With PBEsol, we obtain for half-Heusler InLiSn a theoretical band-gap energy of 0.00 eV. With HSE06@PBE, we obtain for ordered AlSe$_{0.5}$S$_{0.5}$ (No. 186) a theoretical band-gap energy of 1.92 eV. With TPSS, we obtain for CaMg$_3$O$_4$ (No. 221) a theoretical band-gap energy of 3.49 eV. With HSEsol, we obtain for ordered CdTe$_{0.25}$Se$_{0.75}$ (No. 215) a theoretical band-gap energy of 1.21 eV. Calculations on ordered PbS$_{0.5}$Se$_{0.5}$ (No. 123) with HSEsol yield a theoretical band-gap energy of 0.53 eV. Measurements on PbS0.5Se0.5 (alloy, Fm-3m) find a band gap of 0.33 eV (300 K). Calculations on Cs2SiCl3F3 (Fmm2) with AM05 yield a theoretical band-gap energy of 4.77 eV. Calculations on ordered Hf$_{0.5}$Zr$_{0.5}$O$_2$(010) surface (No. 59) (8.9 Å slab) with PBEsol yield a theoretical band-gap energy of 3.06 eV. Calculations on AuBi$_2$CuFe$_2$ (No. 115) with AM05 yield a theoretical band-gap energy of 0.00 eV. Calculations on wurtzite AsIn(11$\bar{2}$0) surface (No. 186) (8.5 Å slab) with LDA yield a theoretical band-gap energy of 1.06 eV. As measured, AsIn (wurtzite, P63mc) has a band gap of 0.44 eV (nanostructure, 300 K, polarized photocurrent spectroscopy). Calculations on the (100) surface of TiNbO4 (Cmmm) (6.6 Å film) with LDA yield a theoretical band-gap energy of 0.00 eV. Calculations on a sheet of SnPtS2Se2 (Pm) (3 layers) with HSE06@PBE yield a theoretical band-gap energy of 1.28 eV. With PBE, we obtain for YSc2In3AlGaN8 (Cm) a theoretical band-gap energy of 1.15 eV. With PBE, we obtain for Au$_2$Cu(0001) surface (No. 164) (6.7 Å slab) a theoretical band-gap energy of 0.00 eV. Calculations on BN (No. 187) with rVV10 yield a theoretical band-gap energy of 4.30 eV. In experiments on BN (P-6m2), the optical gap is 6.04 eV (deep-UV cryogenic micro-photoluminescence of the exciton). With PBE, we obtain for AlGa2Sb3 (Imm2) a theoretical band-gap energy of 0.20 eV. Calculations on GeO$_4$Ti(100) surface (No. 65) (12.8 Å slab) with B3LYP yield a theoretical band-gap energy of 3.51 eV. With RPBE+D3, we obtain for B4 MgSe(10$\bar{1}$0) surface (7.3 Å slab) a theoretical band-gap energy of 2.88 eV. Measurements on bulk MgSe (zinc blende, F-43m) find a band gap of 4.05 eV (300 K). Calculations on GeMgN$_2$(11$\bar{2}$0) surface (No. 160) (8.0 Å slab) with HSE06@PBE yield a theoretical band-gap energy of 1.88 eV. Measurements on GeMgN2 (Pna21) find a band gap of 4.28 eV (film, optical transmittance). Calculations on Ag$_3$Pd(111) surface (No. 221) (4.7 Å slab) with RPBE yield a theoretical band-gap energy of 0.00 eV. With HSE03, we obtain for a freestanding sheet of Ga$_7$InS$_3$Se$_5$ a theoretical band-gap energy of 2.44 eV. Calculations on rock-salt SbSc(001) surface (5.9 Å slab) with PW91 yield a theoretical band-gap energy of 0.00 eV. With rev-vdW-DF2, we obtain for MoO$_3$-II (No. 11) a theoretical band-gap energy of 1.76 eV. When MoO3 (orthorhombic layered, Pnma) is measured, the band gap is 3.0 eV. With r2SCAN, we obtain for Ge$_4$SSnTe$_4$(11$\bar{2}$0) surface (No. 160) (4.2 Å slab) a theoretical band-gap energy of 0.83 eV. With PBE+D3(BJ), we obtain for a freestanding sheet of Hf$_2$Se$_6$Zr (No. 12) (2-layer) a theoretical band-gap energy of 0.34 eV.